Relaxed structures from a DFT study of Ag on La's site in La2O3 (Ia-3)

They can include metastable forms and reference structures, such as a clean host or a free molecule. Learned potentials proposed many of the starting structures, and made any amorphous part.

A periodic cell (AgLa31O48, charge +2, atomic moments summing to 1.8 μB), relaxed in r2SCAN with forces of up to 0.49 eV/Å left:
80
Lattice="0 0 -11.3787 0 11.3787 0 11.3787 0 0" pbc="T T T"
La 2.845 3.155 -11.366
La 8.537 8.221 -11.374
O 4.135 1.454 -10.23
O 7.256 4.234 -10.221
O 1.571 7.279 -10.161
O 9.905 9.921 -10.205
O 10.175 1.644 -9.961
O 1.142 4.152 -9.937
O 6.843 7.287 -9.922
O 4.469 9.76 -9.935
O 7.161 1.156 -9.793
O 4.208 4.534 -9.806
O 9.921 6.856 -9.752
O 1.035 11.047 -9.046
La 5.677 2.849 -8.882
La 11.311 8.458 -8.784
La 2.521 5.687 -8.534
La 8.179 5.688 -8.533
Ag 3.999 11.377 -8.53
La 8.886 11.374 -8.542
La 11.321 2.912 -8.289
La 5.681 8.527 -8.194
O 1.245 0.427 -7.937
O 9.925 4.514 -7.321
O 4.211 6.844 -7.269
O 7.166 10.22 -7.278
O 6.848 4.082 -7.154
O 4.493 1.615 -7.132
O 1.139 7.226 -7.135
O 10.187 9.742 -7.113
O 9.91 1.447 -6.879
O 1.573 4.101 -6.905
O 7.254 7.141 -6.848
O 4.142 9.917 -6.838
La 8.542 3.152 -5.699
La 0.007 5.66 -5.67
La 5.691 5.683 -5.696
La 2.845 8.217 -5.703
La 8.511 8.821 -5.679
La 5.706 11.366 -5.682
La 2.917 2.551 -5.642
La 11.324 11.28 -5.609
O 7.299 1.454 -4.534
O 4.078 4.197 -4.538
O 9.822 7.136 -4.517
O 1.576 9.9 -4.488
O 1.179 1.566 -4.332
O 10.21 4.093 -4.24
O 4.524 7.271 -4.24
O 6.857 9.8 -4.224
O 4.239 1.181 -4.09
O 7.157 4.516 -4.12
O 1.469 6.835 -4.105
O 9.938 10.205 -4.094
La 5.716 2.846 -3.151
La 0.016 8.498 -3.145
La 3.179 5.687 -2.849
La 8.853 5.686 -2.845
La 2.533 11.377 -2.844
La 8.203 11.374 -2.845
La 0.013 2.874 -2.548
La 5.71 8.527 -2.543
O 9.936 1.169 -1.599
O 1.469 4.536 -1.591
O 7.155 6.859 -1.577
O 4.237 10.192 -1.6
O 6.85 1.565 -1.469
O 4.52 4.099 -1.458
O 10.209 7.281 -1.454
O 1.173 9.809 -1.358
O 1.572 1.475 -1.2
O 9.825 4.238 -1.173
O 4.078 7.171 -1.156
O 7.293 9.916 -1.159
La 11.317 0.099 -0.082
La 2.91 8.817 -0.061
La 5.704 0.003 -0.004
La 8.505 2.552 -0.018
La 0.011 5.718 -0.027
La 5.693 5.683 -0.002

A periodic cell (AgLa31O48, charge +4, atomic moments summing to 1.8 μB), relaxed in r2SCAN with forces of up to 0.79 eV/Å left:
80
Lattice="0 0 -11.3787 0 11.3787 0 11.3787 0 0" pbc="T T T"
La 0.008 0.048 -11.358
La 8.603 2.564 -11.377
La 0.009 5.72 -11.369
O 4.059 1.149 -10.412
O 7.259 4.226 -10.189
O 1.619 7.223 -10.196
O 9.88 9.92 -10.203
O 10.224 1.584 -9.919
O 1.157 4.129 -9.928
O 6.743 7.394 -9.939
O 7.159 1.152 -9.83
O 4.224 4.365 -9.791
O 9.908 6.862 -9.761
O 4.154 11.244 -9.841
O 1.627 10.415 -9.506
La 5.737 2.822 -8.85
La 0.028 8.536 -8.799
La 2.521 5.654 -8.523
La 8.228 5.662 -8.539
La 8.893 11.358 -8.511
Ag 2.846 0.184 -8.304
La 11.372 2.842 -8.227
La 5.772 8.45 -8.125
O 4.219 1.383 -7.34
O 9.884 4.491 -7.308
O 4.236 6.859 -7.279
O 7.14 10.182 -7.285
O 1.433 1.025 -7.247
O 6.781 4.011 -7.169
O 1.148 7.207 -7.141
O 10.206 9.753 -7.125
O 4.009 9.89 -7.055
O 1.57 4.165 -6.867
O 7.23 7.136 -6.887
O 9.845 1.432 -6.84
La 8.544 3.135 -5.698
La 5.656 5.649 -5.677
La 11.36 5.65 -5.689
La 2.784 8.166 -5.683
La 8.554 8.812 -5.677
La 5.701 11.356 -5.707
La 2.802 2.5 -5.648
La 11.377 11.299 -5.641
O 7.239 1.43 -4.613
O 4.084 4.196 -4.535
O 9.792 7.112 -4.514
O 1.624 9.879 -4.47
O 6.825 9.81 -4.279
O 1.188 1.536 -4.21
O 10.219 4.054 -4.223
O 4.514 7.264 -4.238
O 4.245 1.128 -4.147
O 7.14 4.507 -4.132
O 1.463 6.827 -4.125
O 9.942 10.156 -4.105
La 5.684 2.85 -3.203
La 0.004 8.48 -3.141
La 8.298 0.011 -2.957
La 3.175 5.699 -2.843
La 8.847 5.658 -2.837
La 2.574 11.351 -2.838
La 0.012 2.833 -2.535
La 5.713 8.49 -2.545
O 9.969 1.14 -1.568
O 1.488 4.512 -1.556
O 7.139 6.825 -1.561
O 6.925 1.593 -1.514
O 4.521 4.107 -1.465
O 10.213 7.256 -1.45
O 4.316 10.189 -1.458
O 1.222 9.728 -1.357
O 7.407 9.903 -1.272
O 1.637 1.447 -1.16
O 9.833 4.229 -1.152
O 4.071 7.195 -1.115
La 6.012 11.37 -0.205
La 2.782 3.232 -0.054
La 5.672 5.678 -0.005
La 8.586 8.203 -0.003
La 2.826 8.886 -0.011

A periodic cell (AgLa31O48, charge -4), relaxed in r2SCAN with forces of up to 0.12 eV/Å left:
80
Lattice="0 0 -11.3787 0 11.3787 0 11.3787 0 0" pbc="T T T"
La 5.644 5.741 -11.36
La 8.502 8.213 -11.358
La 5.679 11.359 -11.352
La 2.872 8.935 -11.334
O 4.32 1.658 -10.544
O 7.261 4.245 -10.257
O 1.598 7.152 -10.263
O 9.73 9.93 -10.252
O 4.795 9.553 -10.131
O 1.298 10.141 -10.092
O 10.195 1.616 -9.966
O 1.127 4.135 -9.951
O 6.871 7.236 -9.891
O 7.176 1.175 -9.81
O 4.193 4.565 -9.802
O 9.92 6.832 -9.821
La 5.635 2.804 -8.911
La 0.06 8.591 -8.861
La 8.855 0.011 -8.561
La 2.471 5.703 -8.541
La 8.18 5.712 -8.54
La 11.344 2.883 -8.234
La 5.608 8.601 -8.147
Ag 2.451 10.548 -7.888
O 9.892 4.552 -7.257
O 4.183 6.782 -7.304
O 7.166 10.28 -7.34
O 1.3 1.409 -7.214
O 6.886 4.148 -7.188
O 1.043 7.166 -7.18
O 10.158 9.788 -7.187
O 4.731 1.826 -7.007
O 9.736 1.47 -6.88
O 7.262 7.162 -6.85
O 1.591 4.266 -6.845
O 4.726 9.423 -6.096
La 2.856 2.477 -5.789
La 0.1 11.336 -5.803
La 5.678 0.032 -5.728
La 8.506 3.167 -5.717
La 5.643 5.687 -5.722
La 11.375 5.682 -5.697
La 2.818 8.252 -5.727
La 8.511 8.891 -5.716
O 7.291 1.487 -4.509
O 4.073 4.215 -4.534
O 9.744 7.148 -4.536
O 1.575 9.886 -4.46
O 1.164 1.564 -4.225
O 10.176 4.097 -4.229
O 4.574 7.15 -4.155
O 6.968 9.816 -4.176
O 4.225 1.169 -4.081
O 7.129 4.537 -4.117
O 1.427 6.842 -4.098
O 9.941 10.219 -4.142
La 5.668 2.839 -3.184
La 11.371 8.555 -3.189
La 8.225 0.01 -2.872
La 3.172 5.702 -2.863
La 8.829 5.699 -2.855
La 2.507 11.377 -2.865
La 11.377 2.843 -2.559
La 5.671 8.566 -2.572
O 9.907 1.213 -1.637
O 1.429 4.535 -1.624
O 7.122 6.858 -1.594
O 4.232 10.24 -1.637
O 6.882 1.604 -1.498
O 4.532 4.15 -1.488
O 10.18 7.291 -1.476
O 1.142 9.812 -1.545
O 1.564 1.486 -1.189
O 9.776 4.256 -1.179
O 4.078 7.167 -1.177
O 7.319 9.912 -1.203
La 11.358 0.001 -0.05
La 8.51 2.54 -0.027
La 2.845 3.174 -0.019
La 0 5.727 -0.019

A periodic cell (AgLa31O48, charge -3, atomic moments summing to 0.5 μB), relaxed in r2SCAN with forces of up to 0.13 eV/Å left:
80
Lattice="0 0 -11.3787 0 11.3787 0 11.3787 0 0" pbc="T T T"
La 8.511 8.204 -11.358
La 0.062 0.044 -11.324
La 2.793 3.132 -11.335
La 5.651 5.695 -11.349
La 2.86 8.899 -11.33
La 5.692 11.327 -11.336
O 4.375 1.643 -10.553
O 7.259 4.219 -10.229
O 1.59 7.145 -10.235
O 9.766 9.92 -10.216
O 4.742 9.527 -10.096
O 10.147 1.616 -9.916
O 1.075 4.214 -9.915
O 6.89 7.218 -9.892
O 1.378 10.068 -9.862
O 7.173 1.131 -9.772
O 4.187 4.554 -9.776
O 9.918 6.847 -9.806
Ag 2.385 0.7 -9.151
La 5.638 2.792 -8.89
La 0.001 8.535 -8.859
La 8.868 0.001 -8.534
La 2.487 5.695 -8.539
La 8.194 5.68 -8.533
La 0.047 2.811 -8.237
La 5.645 8.571 -8.17
O 9.932 4.539 -7.27
O 4.208 6.806 -7.28
O 7.18 10.23 -7.288
O 6.889 4.145 -7.173
O 1.368 1.218 -7.102
O 1.133 7.261 -7.142
O 10.208 9.782 -7.138
O 4.758 1.831 -6.961
O 9.76 1.462 -6.841
O 1.601 4.236 -6.84
O 7.274 7.149 -6.831
O 4.334 9.712 -6.536
La 0.008 -0.001 -5.688
La 5.671 0.021 -5.733
La 2.867 2.469 -5.74
La 8.517 3.178 -5.712
La 0.002 5.671 -5.693
La 5.671 5.656 -5.711
La 2.86 8.201 -5.681
La 8.518 8.862 -5.683
O 7.313 1.476 -4.494
O 4.089 4.215 -4.515
O 9.783 7.143 -4.534
O 1.571 9.898 -4.525
O 1.141 1.572 -4.197
O 10.193 4.106 -4.231
O 4.537 7.224 -4.21
O 6.883 9.786 -4.21
O 4.229 1.152 -4.071
O 7.137 4.531 -4.104
O 1.44 6.836 -4.074
O 9.912 10.206 -4.092
La 5.683 2.829 -3.156
La 11.372 8.547 -3.166
La 8.838 5.696 -2.852
La 2.513 11.374 -2.852
La 3.176 5.67 -2.832
La 8.208 11.373 -2.834
La 11.365 2.837 -2.527
La 5.679 8.531 -2.527
O 9.921 1.173 -1.579
O 1.429 4.533 -1.602
O 7.131 6.837 -1.576
O 4.23 10.211 -1.623
O 6.88 1.567 -1.48
O 4.536 4.129 -1.472
O 10.181 7.295 -1.475
O 1.149 9.816 -1.487
O 1.573 1.486 -1.244
O 9.76 4.247 -1.173
O 4.082 7.146 -1.169
O 7.303 9.881 -1.193
La 8.504 2.515 -0.008
La 11.373 5.717 -0.017

A periodic cell (AgLa31O48, charge +1, atomic moments summing to 0.9 μB), relaxed in r2SCAN with forces of up to 0.17 eV/Å left:
80
Lattice="0 0 -11.3787 0 11.3787 0 11.3787 0 0" pbc="T T T"
La 0.006 0.014 -11.361
La 2.83 3.138 -11.347
La 2.806 8.906 -11.339
O 7.279 4.234 -10.214
O 1.602 7.143 -10.204
O 9.764 9.924 -10.215
O 4.116 1.354 -10.074
O 10.216 1.595 -9.93
O 1.177 4.102 -9.927
O 6.838 7.284 -9.925
O 4.507 9.862 -9.858
O 1.385 10.14 -9.87
O 7.162 1.174 -9.806
O 4.244 4.493 -9.795
O 9.918 6.844 -9.796
La 5.735 2.871 -8.868
La 11.37 8.534 -8.848
La 2.531 5.682 -8.533
La 8.226 5.69 -8.537
Ag 4.075 11.372 -8.536
La 8.856 11.374 -8.535
La 11.362 2.849 -8.227
La 5.74 8.503 -8.201
O 9.915 4.526 -7.282
O 4.244 6.878 -7.275
O 7.16 10.203 -7.256
O 1.375 1.208 -7.193
O 4.484 1.508 -7.212
O 6.834 4.082 -7.139
O 1.18 7.267 -7.141
O 10.21 9.783 -7.135
O 4.119 10.014 -6.995
O 9.77 1.452 -6.855
O 1.596 4.217 -6.859
O 7.279 7.138 -6.851
La 2.831 2.486 -5.714
La 8.548 3.168 -5.683
La 0.017 5.68 -5.691
La 5.681 5.688 -5.677
La 2.832 8.236 -5.721
La 8.55 8.835 -5.676
La 11.361 11.344 -5.69
La 5.736 11.361 -5.648
O 7.275 1.455 -4.53
O 4.089 4.215 -4.536
O 9.806 7.136 -4.523
O 1.599 9.914 -4.533
O 1.171 1.584 -4.245
O 10.226 4.103 -4.224
O 4.52 7.298 -4.242
O 6.845 9.788 -4.226
O 4.245 1.152 -4.134
O 7.141 4.527 -4.099
O 1.487 6.857 -4.132
O 9.918 10.194 -4.087
La 5.684 2.85 -3.171
La 0.018 8.521 -3.165
La 8.234 0.002 -2.844
La 3.162 5.696 -2.838
La 8.863 5.683 -2.841
La 2.523 11.372 -2.85
La 0.01 2.848 -2.521
La 5.672 8.532 -2.506
O 9.919 1.174 -1.598
O 1.488 4.51 -1.563
O 7.139 6.853 -1.592
O 4.24 10.236 -1.551
O 6.847 1.584 -1.461
O 10.223 7.274 -1.466
O 1.168 9.802 -1.469
O 4.517 4.083 -1.444
O 1.606 1.459 -1.17
O 9.812 4.234 -1.16
O 7.278 9.921 -1.166
O 4.085 7.169 -1.132
La 5.74 0.008 -0.036
La 8.554 2.533 -0.015
La 0.022 5.7 0
La 5.684 5.688 -0.01
La 8.546 8.205 -0.003

A periodic cell (AgLa31O48, charge +3, atomic moments summing to 0.8 μB), relaxed in r2SCAN with forces of up to 0.35 eV/Å left:
80
Lattice="0 0 -11.3787 0 11.3787 0 11.3787 0 0" pbc="T T T"
La 2.83 3.154 -11.362
La 8.545 8.217 -11.377
O 7.251 4.235 -10.215
O 1.577 7.286 -10.159
O 9.912 9.919 -10.203
O 4.095 1.348 -10.079
O 10.176 1.64 -9.963
O 1.164 4.153 -9.94
O 6.823 7.306 -9.928
O 4.38 9.864 -9.855
O 7.155 1.159 -9.798
O 4.221 4.501 -9.804
O 9.918 6.858 -9.751
O 1.031 11.032 -9.034
La 5.712 2.865 -8.872
La 11.315 8.459 -8.771
La 2.532 5.688 -8.535
La 8.189 5.686 -8.535
Ag 4.073 11.377 -8.534
La 8.891 11.377 -8.537
La 11.32 2.914 -8.299
La 5.711 8.508 -8.201
O 1.199 0.437 -7.945
O 9.918 4.515 -7.318
O 4.221 6.873 -7.269
O 7.156 10.215 -7.277
O 4.4 1.509 -7.214
O 6.826 4.064 -7.145
O 1.163 7.225 -7.13
O 10.182 9.742 -7.108
O 4.098 10.025 -6.991
O 9.914 1.453 -6.874
O 1.579 4.094 -6.91
O 7.25 7.138 -6.857
La 8.548 3.154 -5.696
La 0.011 5.657 -5.674
La 5.688 5.686 -5.689
La 2.832 8.222 -5.707
La 8.519 8.814 -5.678
La 5.74 11.366 -5.662
La 2.9 2.545 -5.642
La 11.317 11.277 -5.61
O 7.294 1.447 -4.544
O 4.073 4.194 -4.545
O 9.828 7.135 -4.52
O 1.594 9.907 -4.494
O 1.188 1.574 -4.334
O 10.216 4.092 -4.24
O 4.517 7.287 -4.246
O 6.845 9.803 -4.228
O 4.248 1.169 -4.12
O 7.15 4.518 -4.117
O 1.489 6.85 -4.129
O 9.935 10.197 -4.086
La 5.708 2.849 -3.161
La 0.018 8.494 -3.147
La 3.171 5.683 -2.85
La 8.856 5.686 -2.848
La 2.546 11.377 -2.846
La 8.21 11.376 -2.847
La 0.019 2.88 -2.546
La 5.705 8.525 -2.533
O 9.937 1.173 -1.605
O 1.488 4.524 -1.565
O 7.15 6.857 -1.581
O 4.248 10.204 -1.571
O 6.842 1.567 -1.464
O 10.214 7.28 -1.454
O 4.516 4.083 -1.45
O 1.186 9.799 -1.357
O 1.593 1.467 -1.195
O 9.831 4.24 -1.174
O 4.074 7.171 -1.154
O 7.293 9.926 -1.15
La 11.316 0.1 -0.079
La 2.901 8.821 -0.062
La 5.738 0.006 -0.031
La 8.52 2.562 -0.018
La 0.01 5.718 -0.02
La 5.69 5.685 -0.008

A periodic cell (AgLa31O48, charge +1, atomic moments summing to 0.9 μB), relaxed in r2SCAN with forces of up to 0.16 eV/Å left:
80
Lattice="0 0 -11.3787 0 11.3787 0 11.3787 0 0" pbc="T T T"
La 0.009 0.073 -11.376
La 5.646 5.711 -11.371
La 8.52 8.223 -11.361
La 5.738 11.369 -11.369
La 2.851 8.935 -11.323
O 4.043 1.518 -10.354
O 7.224 4.23 -10.209
O 1.567 7.221 -10.209
O 9.863 9.936 -10.222
O 10.195 1.617 -9.934
O 1.105 4.132 -9.937
O 6.78 7.33 -9.921
O 7.141 1.184 -9.795
O 4.186 4.488 -9.804
O 9.886 6.869 -9.764
O 4.353 10.131 -9.677
O 1.573 10.398 -9.637
La 5.665 2.832 -8.872
La 0.011 8.545 -8.833
Ag 3.018 0.051 -8.588
La 2.486 5.687 -8.537
La 8.163 5.696 -8.535
La 8.872 11.37 -8.543
La 11.368 2.844 -8.239
La 5.626 8.566 -8.128
O 1.572 1.008 -7.478
O 4.339 1.282 -7.437
O 9.881 4.507 -7.306
O 4.186 6.8 -7.289
O 7.183 10.204 -7.298
O 1.105 7.231 -7.157
O 10.207 9.769 -7.154
O 6.773 4.019 -7.142
O 9.857 1.436 -6.866
O 1.567 4.158 -6.876
O 7.226 7.142 -6.859
O 4.336 9.657 -6.476
La 2.852 2.442 -5.766
La 8.531 3.143 -5.698
La 5.649 5.664 -5.688
La 11.356 5.658 -5.689
La 2.825 8.155 -5.659
La 8.525 8.838 -5.689
La 0.02 11.299 -5.714
La 5.693 11.323 -5.729
O 4.069 4.163 -4.574
O 7.286 1.459 -4.516
O 9.79 7.144 -4.522
O 1.569 9.889 -4.485
O 1.179 1.576 -4.327
O 4.218 1.155 -4.174
O 10.185 4.092 -4.239
O 4.51 7.198 -4.181
O 6.878 9.798 -4.215
O 7.129 4.507 -4.116
O 1.417 6.812 -4.067
O 9.937 10.222 -4.131
La 5.67 2.829 -3.192
La 11.372 8.522 -3.145
La 8.823 5.692 -2.854
La 2.528 11.371 -2.868
La 8.209 11.374 -2.855
La 3.162 5.679 -2.846
La 11.363 2.844 -2.562
La 5.669 8.533 -2.527
O 9.925 1.165 -1.575
O 1.42 4.534 -1.594
O 7.124 6.862 -1.575
O 4.491 4.108 -1.476
O 10.178 7.287 -1.455
O 4.227 10.23 -1.527
O 6.82 1.57 -1.447
O 1.182 9.797 -1.383
O 1.573 1.478 -1.228
O 9.786 4.237 -1.181
O 4.071 7.202 -1.115
O 7.264 9.915 -1.147
La 8.52 2.545 -0.014
La 2.763 3.228 -0.042
La 11.343 5.731 -0.01

A periodic cell (AgLa31O48, charge -1, atomic moments summing to 0.9 μB), relaxed in r2SCAN with forces of up to 0.11 eV/Å left:
80
Lattice="0 0 -11.3787 0 11.3787 0 11.3787 0 0" pbc="T T T"
La 11.371 0.027 -11.371
La 8.508 2.512 -11.375
La 2.844 3.175 -11.374
La 5.666 5.703 -11.368
La 11.353 5.668 -11.377
La 2.806 8.877 -11.361
La 5.643 0.009 -11.301
O 4.321 1.674 -10.499
O 7.277 4.25 -10.226
O 1.551 7.151 -10.216
O 9.778 9.917 -10.22
O 10.209 1.595 -9.911
O 1.123 4.103 -9.899
O 6.818 7.319 -9.904
O 7.175 1.143 -9.761
O 4.197 4.586 -9.777
O 9.906 6.858 -9.795
O 4.386 9.773 -9.805
O 1.39 10.241 -9.813
La 5.651 2.822 -8.881
La 11.356 8.532 -8.853
La 2.487 5.685 -8.533
La 8.196 5.692 -8.525
La 8.867 11.368 -8.526
Ag 2.874 10.792 -8.353
La 0.052 2.77 -8.208
La 5.653 8.558 -8.162
O 1.546 0.968 -7.299
O 9.95 4.492 -7.308
O 4.196 6.855 -7.265
O 7.154 10.219 -7.273
O 6.907 4.165 -7.173
O 1.122 7.25 -7.145
O 10.193 9.754 -7.141
O 4.791 1.864 -6.939
O 1.594 4.163 -6.861
O 9.834 1.44 -6.846
O 7.241 7.157 -6.834
O 4.11 9.922 -6.723
La 5.689 0.05 -5.728
La 2.893 2.446 -5.734
La 8.52 3.159 -5.719
La 5.663 5.645 -5.706
La 11.374 5.649 -5.693
La 2.821 8.193 -5.678
La 8.505 8.853 -5.669
La 0.04 11.323 -5.703
O 7.298 1.469 -4.5
O 4.071 4.203 -4.516
O 9.781 7.123 -4.537
O 1.575 9.88 -4.487
O 1.148 1.547 -4.239
O 10.191 4.085 -4.242
O 4.517 7.263 -4.228
O 6.842 9.799 -4.214
O 4.222 1.132 -4.063
O 7.132 4.514 -4.115
O 1.443 6.831 -4.11
O 9.91 10.19 -4.093
La 5.676 2.833 -3.156
La 11.358 8.512 -3.164
La 8.834 5.677 -2.855
La 3.172 5.682 -2.848
La 2.507 11.37 -2.828
La 8.186 11.372 -2.828
La 11.37 2.833 -2.536
La 5.667 8.547 -2.51
O 9.908 1.165 -1.58
O 1.432 4.538 -1.608
O 7.134 6.853 -1.588
O 4.523 4.144 -1.474
O 10.194 7.254 -1.462
O 4.204 10.207 -1.539
O 6.844 1.564 -1.446
O 1.124 9.789 -1.449
O 1.563 1.469 -1.177
O 9.771 4.216 -1.175
O 7.26 9.899 -1.156
O 4.079 7.17 -1.146
La 8.517 8.21 0

A periodic cell (AgLa31O48, charge -1, atomic moments summing to 0.9 μB), relaxed in r2SCAN with forces of up to 0.13 eV/Å left:
80
Lattice="0 0 -11.3787 0 11.3787 0 11.3787 0 0" pbc="T T T"
La 0.011 0.039 -11.376
La 8.53 2.53 -11.376
La 5.686 5.713 -11.362
La 8.528 8.22 -11.376
La 2.839 8.904 -11.351
La 5.665 0.034 -11.313
O 4.294 1.659 -10.459
O 7.296 4.261 -10.226
O 1.576 7.17 -10.22
O 9.801 9.931 -10.223
O 10.232 1.61 -9.918
O 1.144 4.117 -9.917
O 6.824 7.335 -9.913
O 7.193 1.163 -9.77
O 4.215 4.584 -9.787
O 9.918 6.866 -9.796
O 4.378 9.884 -9.78
O 1.41 10.238 -9.799
La 5.665 2.831 -8.881
La 11.374 8.535 -8.849
La 8.887 0.005 -8.527
La 2.509 5.691 -8.538
La 8.2 5.711 -8.528
Ag 2.955 11.097 -8.507
La 0.069 2.806 -8.218
La 5.649 8.589 -8.154
O 1.581 1.011 -7.356
O 9.952 4.513 -7.31
O 4.214 6.846 -7.276
O 7.182 10.235 -7.282
O 6.908 4.16 -7.168
O 1.141 7.256 -7.153
O 10.22 9.773 -7.147
O 4.745 1.798 -6.995
O 9.868 1.456 -6.852
O 1.607 4.185 -6.86
O 7.257 7.179 -6.837
O 4.226 9.83 -6.639
La 5.699 0.032 -5.725
La 2.91 2.47 -5.737
La 8.544 3.168 -5.72
La 0.006 5.67 -5.697
La 5.684 5.67 -5.705
La 2.858 8.206 -5.68
La 8.529 8.876 -5.673
La 0.066 11.33 -5.72
O 7.322 1.483 -4.497
O 4.096 4.213 -4.526
O 9.799 7.146 -4.537
O 1.596 9.9 -4.491
O 1.168 1.559 -4.26
O 10.208 4.101 -4.243
O 4.541 7.258 -4.212
O 6.88 9.804 -4.204
O 4.238 1.15 -4.071
O 7.154 4.526 -4.117
O 1.453 6.838 -4.099
O 9.944 10.218 -4.109
La 5.698 2.84 -3.163
La 0.004 8.53 -3.168
La 8.853 5.697 -2.857
La 2.531 0.007 -2.834
La 8.21 0.001 -2.834
La 3.188 5.698 -2.846
La 0.008 2.847 -2.545
La 5.692 8.556 -2.511
O 9.929 1.175 -1.581
O 1.445 4.547 -1.614
O 7.15 6.861 -1.589
O 4.546 4.155 -1.481
O 10.211 7.275 -1.466
O 4.226 10.22 -1.543
O 6.865 1.584 -1.449
O 1.155 9.798 -1.442
O 1.58 1.481 -1.185
O 9.792 4.232 -1.181
O 7.278 9.913 -1.152
O 4.099 7.185 -1.136
La 2.866 3.191 -0.011
La 11.373 5.691 -0.005

A periodic cell (AgLa31O48, charge -3, atomic moments summing to 0.5 μB), relaxed in r2SCAN with forces of up to 0.12 eV/Å left:
80
Lattice="0 0 -11.3787 0 11.3787 0 11.3787 0 0" pbc="T T T"
La 0.07 0.058 -11.303
La 2.789 3.154 -11.335
La 5.652 5.71 -11.345
La 8.512 8.214 -11.347
La 2.861 8.901 -11.32
La 5.689 11.331 -11.33
O 4.331 1.618 -10.501
O 7.257 4.227 -10.226
O 1.59 7.15 -10.228
O 9.762 9.932 -10.209
O 4.749 9.532 -10.095
O 10.141 1.626 -9.909
O 1.073 4.222 -9.91
O 6.89 7.225 -9.887
O 1.375 10.072 -9.865
O 7.165 1.139 -9.771
O 4.191 4.556 -9.774
O 9.919 6.852 -9.803
Ag 2.453 0.762 -9.165
La 5.643 2.799 -8.878
La 11.374 8.545 -8.858
La 8.864 0.009 -8.528
La 2.487 5.699 -8.533
La 8.196 5.693 -8.531
La 0.049 2.81 -8.232
La 5.644 8.577 -8.168
O 9.93 4.548 -7.266
O 4.207 6.811 -7.275
O 7.176 10.236 -7.284
O 6.893 4.151 -7.169
O 1.375 1.222 -7.105
O 1.135 7.269 -7.142
O 10.209 9.792 -7.134
O 4.758 1.833 -6.958
O 9.759 1.469 -6.839
O 1.6 4.242 -6.835
O 7.271 7.157 -6.827
O 4.337 9.719 -6.531
La 0.008 0.011 -5.691
La 5.674 0.026 -5.724
La 2.868 2.476 -5.738
La 8.523 3.181 -5.707
La 0 5.681 -5.693
La 5.669 5.66 -5.706
La 2.859 8.211 -5.679
La 8.519 8.874 -5.684
O 7.313 1.486 -4.486
O 4.088 4.223 -4.511
O 9.786 7.157 -4.531
O 1.566 9.906 -4.525
O 1.141 1.581 -4.196
O 10.197 4.115 -4.226
O 4.537 7.232 -4.207
O 6.885 9.788 -4.203
O 4.223 1.152 -4.071
O 7.137 4.533 -4.097
O 1.444 6.841 -4.072
O 9.916 10.208 -4.087
La 5.67 2.828 -3.157
La 0.003 8.553 -3.154
La 2.508 0.001 -2.849
La 8.209 0.001 -2.832
La 3.18 5.678 -2.829
La 8.841 5.708 -2.85
La 11.364 2.837 -2.522
La 5.676 8.54 -2.519
O 9.916 1.181 -1.574
O 1.429 4.539 -1.6
O 7.133 6.847 -1.573
O 4.226 10.222 -1.615
O 6.87 1.573 -1.474
O 4.538 4.129 -1.462
O 10.18 7.305 -1.469
O 1.154 9.827 -1.479
O 1.58 1.494 -1.235
O 9.757 4.252 -1.17
O 4.08 7.151 -1.168
O 7.3 9.891 -1.185
La 8.502 2.517 -0.002
La 11.372 5.726 -0.013

A periodic cell (AgLa31O48, charge -3, atomic moments summing to 0.5 μB), relaxed in r2SCAN with forces of up to 0.17 eV/Å left:
80
Lattice="0 0 -11.3787 0 11.3787 0 11.3787 0 0" pbc="T T T"
La 8.498 2.51 -11.37
La 0.052 0.041 -11.309
La 2.787 3.131 -11.319
La 5.644 5.698 -11.333
La 8.505 8.207 -11.341
La 2.857 8.899 -11.314
La 5.69 11.329 -11.319
O 4.416 1.688 -10.598
O 7.255 4.221 -10.213
O 1.584 7.144 -10.217
O 9.758 9.922 -10.203
O 4.726 9.541 -10.076
O 10.153 1.617 -9.901
O 1.063 4.208 -9.891
O 6.881 7.225 -9.875
O 7.173 1.13 -9.753
O 4.18 4.558 -9.757
O 9.912 6.844 -9.795
O 1.367 10.064 -9.846
Ag 2.351 0.672 -9.098
La 5.635 2.789 -8.879
La 11.365 8.533 -8.843
La 8.864 0.004 -8.519
La 2.481 5.694 -8.521
La 8.188 5.683 -8.52
La 0.033 2.817 -8.211
La 5.634 8.583 -8.157
O 9.923 4.542 -7.252
O 4.198 6.816 -7.264
O 7.175 10.231 -7.272
O 6.885 4.147 -7.158
O 1.356 1.222 -7.081
O 1.123 7.263 -7.13
O 10.203 9.785 -7.12
O 4.745 1.827 -6.953
O 9.75 1.464 -6.823
O 1.588 4.239 -6.82
O 7.26 7.15 -6.817
O 4.318 9.718 -6.522
La 5.664 0.02 -5.722
La 11.376 0.005 -5.668
La 2.86 2.47 -5.724
La 8.511 3.176 -5.691
La 5.656 5.654 -5.699
La 11.372 5.68 -5.675
La 2.845 8.207 -5.665
La 8.509 8.862 -5.67
O 7.299 1.48 -4.482
O 4.078 4.216 -4.501
O 9.771 7.145 -4.511
O 1.561 9.905 -4.505
O 1.135 1.575 -4.176
O 10.189 4.109 -4.214
O 4.527 7.228 -4.197
O 6.876 9.787 -4.195
O 4.218 1.153 -4.059
O 7.125 4.531 -4.089
O 1.433 6.837 -4.058
O 9.908 10.201 -4.073
La 5.668 2.827 -3.136
La 11.373 8.543 -3.148
La 2.504 -0.001 -2.831
La 8.203 0.001 -2.824
La 3.169 5.673 -2.815
La 8.83 5.691 -2.833
La 11.359 2.836 -2.509
La 5.668 8.535 -2.511
O 9.917 1.169 -1.56
O 1.424 4.533 -1.587
O 7.126 6.841 -1.561
O 4.223 10.215 -1.607
O 6.883 1.568 -1.471
O 4.527 4.14 -1.46
O 10.176 7.293 -1.458
O 1.143 9.818 -1.467
O 1.562 1.484 -1.217
O 9.756 4.243 -1.152
O 4.075 7.149 -1.152
O 7.3 9.885 -1.183
La 11.373 5.714 -0.001
